Simulation summary

At the r2SCAN+rVV10 level, AgTaTe2 in P6_3mc shows a magnetization M of 0.00 μ_B/atom.
At the r2SCAN+rVV10 level, SbAsO4 in C2/c shows a volume per atom of 12.3 Å³/atom. In the lab, SbAsO4 (P21/m) shows a volume of 14.65 Å³/atom (diffraction).